Simulation summary

| Formula | Symmetry | Case | Method | Remark | Volume [Å³ per atom] | observed |
|---|---|---|---|---|---|---|
| Cr1 Cu4 | I4/m | - | DFT (PBEsol) | - | 12 | - |
| K2GaH5 | P4/mmm | - | HSE06 hybrid DFT | doubtful: two programs disagree under PBEsol | 16 | - |
| Rh2 Ta1 | Cmcm | - | PET-OMat-S (machine-learned potential) | - | 15 | - |
| Al4 As1 Au3 Ba1 Sr1 | Pmm2 | - | HSE06 hybrid DFT | - | 22 | - |
| Al4 As4 P1 Sb1 | Imm2 | at 4 GPa | GFN1-xTB (tight binding) | - | 22 | - |
| Ag2 Au9 Cu1 | C2/m | biaxial ε∥ = +0.75%, (100) plane | DFT (PBEsol) | - | 17 | - |
| Ag1 Y2 | P-62m | - | PET-OMAD-S (machine-learned potential) | - | 26 | - |
| F6 Mo1 | P-31m | at 1.5 GPa | PET-MAD-S 1.6+D3(BJ) (machine-learned potential) | - | 13 | F6 Mo1 (Pnma) at ambient pressure: volume 14.84 Å³/atom (diffraction) |
| C3 Ti2 V2 | R3m | biaxial ε∥ = -1%, (0001) plane | DFT (PBEsol) | - | 10 | - |
| Cr1 N4 Ti1 W2 | P3m1 | P3m1 ordered phase, 14% dissimilar pairs | PET-OMat-S (machine-learned potential) | - | 10 | - |
| Fe1 Ni5 Pd2 | I4/mmm | - | EAM (force field) | - | 12 | - |
| HfBi2Sb | Cmc21 | - | DFT (PBEsol) | - | 26 | - |
| Be1 Mn1 S2 | I-42d | at 4.5 GPa | PET-OMat-S (machine-learned potential) | - | 17 | - |
| Co2 Ni1 Ru3 | Amm2 | biaxial ε∥ = +1.5%, (100) plane | r2SCAN meta-GGA | - | 13 | - |
| Al2 Ga2 Mg1 O8 Zn1 | Imm2 | biaxial ε∥ = -1%, (001) plane | SevenNet-l3i5 (machine-learned potential) | - | 10 | - |
| Ag2 F5 In1 | Cmcm | biaxial ε∥ = +1%, (010) plane | SevenNet-0+D3(BJ) (machine-learned potential) | - | 18 | - |